DFT results

- SbBN2 (P-3m1), +4.5% uniaxial strain along [0001], other dimensions held: rev-vdW-DF2 hole effective mass (harmonic mean over directions) 0.586 m_0, strain energy per atom 1.808 meV atom⁻¹, σ (uniaxial, tension positive) 0.954 GPa
- ordered Cd0.25Hg0.25Zn0.5S (P3m1, #156), +2% (10-10) biaxial strain: GGA-PBEsol mean atomic volume 22 Å^3/atom
- Li8SiO6 (P63cm, #185): MACE-MPA-0+D3(BJ) (machine-learned potential) mean atomic volume 9 Å^3/atom [experiment: volume = 9.03 Å³/atom (diffraction)]
- CuLi2Sn (Fm-3m): PW91 calculated band gap Eg 0.0 eV
- WTiS2Te2 (P-6m2): GGA-PBE (remark: doubtful: it includes the strain energy of another functional's geometry) E_form -0.6 eV/atom
- L10 PtZn, (001) biaxial strain, ε∥ = +2%, ε⊥ = 0: GGA-PBE lowest zone-center optical phonon frequency (negative if imaginary) 136.1 cm-1
- EuIrAs (P213, #198): PBE+U largest atomic spin magnetic moment 6.720 Bohr magnetons
- ordered Ta0.8Nb0.2C (R-3m, #166), (0001) biaxial strain, ε∥ = -1.5%, ε⊥ = 0: GGA-PBE mean NN distance 2.214 Å, shortest C–neighbor distance in the first coordination shell 2.207 Å, longest C bond length in the first coordination shell 2.225 Å
- Ag2PdSn (P3m1, #156): GGA-PBEsol E_form -0.1 eV/atom
- ScZr4Fe5In5 (R3m, #160): GGA-PBE mean atomic volume 20 Å^3/atom
- WVS3Se (P3m1, #156): PBE+D3(BJ) magnetic moment 0.1 Bohr magnetons per atom
- ordered Sn0.5Ge0.5Bi2Se4, 2D sheet, both in-plane lattice constants changed by +2.4%: r2SCAN meta-GGA mean NN distance 2.842 Å, height difference Δz between the highest and lowest atoms 10.60 Å, shortest Bi–neighbor distance in the first coordination shell 2.858 Å, longest Bi bond length in the first coordination shell 3.112 Å